Calculated properties

formula & symmetry & case & functional & remark & result & measured \\
\hline
O$_{7}$Sn$_{2}$Sr$_{3}$ & Cmmm & - & MACE-MPA-0 (machine-learned potential) & doubtful: it relaxed to a cell whose proportions differ from the given one's by over 8% & lowest ω$_{opt}$(Γ) (< 0 if imaginary) -53.70 cm-1 & - \\
GeIn$_{2}$PbTe$_{2}$ & Cm & - & r2SCAN+rVV10 & - & V/N 34.4 Å³/atom & - \\
Mg$_{5}$Sr & P6/mmm & - & DFT-PBEsol & - & lowest ω$_{opt}$(Γ) (< 0 if imaginary) 46.36 cm-1 & - \\
2H-CuO$_{2}$Y & P6$_{3}$/mmc & - & PET-OMAD-S+D3(BJ) (machine-learned potential) & - & isotropic average of the lattice thermal conductivity tensor at 300 K 12.88 W/mK; κ$_{L}$ perpendicular to c at 300 K 12.39 W/mK; c-axis lattice thermal conductivity at 300 K 13.86 W/mK; average κ$_{L}$ at 300 K (isotopically pure) 12.98 W/mK & - \\
GaLaOSe$_{2}$ & Pbcm & - & DFT-HSE06 & - & electron effective mass 0.50 m_e & - \\
MgNa$_{2}$Te$_{4}$Zr & P2/m & - & SCAN+rVV10 & doubtful: it includes the strain energy of another functional's geometry & heat of formation -1.02 eV per atom & - \\
HgPb$_{2}$S$_{4}$Zn & P3m1 & - & GLLB-SC & - & orientationally averaged effective hole mass (harmonic average) 0.417 m_e & - \\
BiCl$_{6}$InLi$_{2}$ & R$\bar{3}$ & - & DFT-PBEsol & - & orientationally averaged effective hole mass (harmonic average) 0.696 m_e; Voigt–Reuss–Hill shear modulus 8.25 GPa; modulus of elasticity (Hill average) 21.29 GPa; Poisson's ratio ν$_{H}$ in the Hill approximation 0.291; polycrystalline longitudinal sound velocity 2.923 km/s & - \\
Mg$_{2}$N$_{3}$Nb & C2/c & - & DFT-PBEsol & - & V/N 12.2 Å³/atom & - \\
tungsten dinitride & Fd$\bar{3}$m & ε$_{biax}$ = +1.2% in the (001) plane & DFT-PBEsol & - & V/N 26.0 Å³/atom & unstrained WN2 (R-3m): volume 13.18 Å³/atom (diffraction) \\
BGa$_{2}$P$_{3}$ & P3m1 & +2.4% uniaxial strain parallel to [0001] & DFT-r2SCAN & - & total energy per atom referenced to zero strain 7.080 meV/atom; longitudinal stress in uniaxial tension (+) or compression (−) 5.387 GPa & - \\
GaMn$_{6}$Si$_{3}$Sn$_{2}$ & Cmmm & at a pressure of 4 GPa & DFT-PBEsol & - & magnetic moment 0.53 Bohr magnetons per atom & - \\
Al$_{4}$GeSiY$_{2}$Zn$_{2}$ & Amm2 & - & PBEsol+SOC & - & calculated electronic band gap 0.00 eV & - \\
Mo$_{2}$NZr & P4/nmm & - & DFT-r2SCAN & - & V/N 14.0 Å³/atom & - \\
InSnZn$_{6}$ & P$\bar{6}$m2 & - & DFT-r2SCAN & doubtful & mean density of states in a window of roughly ±0.2 eV centred on E$_{F}$ 0.326 states/eV per atom & - \\
RbNaMgO2 & C2/c & at 15 GPa & DFT-r2SCAN & - & V/N 13.3 Å³/atom & - \\
AuLuNi$_{4}$ & F$\bar{4}$3m & - & DFT-HSE06 & - & heat of formation -0.32 eV per atom & - \\
As$_{2}$Au$_{2}$BaLa & P$\bar{3}$m1 & - & PET-OMat-S (machine-learned potential) & - & Voigt–Reuss–Hill shear modulus 29.19 GPa; modulus of elasticity (Hill average) 75.69 GPa; C11 113.4 GPa; C12 47.18 GPa; C13 40.93 GPa; C33 82.11 GPa & - \\
Au$_{2}$Cs$_{3}$P$_{2}$Rb & Pm & ε$_{biax}$ = +3% in the (001) plane & DFT-r2SCAN & - & calculated electronic band gap 1.10 eV & - \\
Pd4PtAg4 & I4/mmm & - & DFT-r2SCAN & - & cell parameter a 8.544 angstrom; c 3.913 angstrom; theoretical density 12.23 g cm⁻³; mean distance to the closest neighbouring atom 2.795 angstrom; shortest center-to-vertex distance in the Ag coordination polyhedron 2.796 angstrom; longest Ag bond length in the first coordination shell 2.897 angstrom & - \\
N$_{2}$NbTa & P$\bar{6}$2m & - & DFT (LDA) & - & V/N 10.5 Å³/atom & - \\
Mg2Zn2S2SeTe & Pm & - & DFT-PBEsol & - & electron effective mass 0.18 m_e & - \\
Y2Au2Zn & Cmmm & - & rev-vdW-DF2 & - & mean density of states in a window of roughly ±0.2 eV centred on E$_{F}$ 0.764 states/eV per atom & - \\
BaCu$_{2}$S$_{3}$SeTi & P1 & - & r2SCAN+D3(BJ)-ATM & without LO-TO splitting & highest Γ-point phonon frequency 436 cm-1 & - \\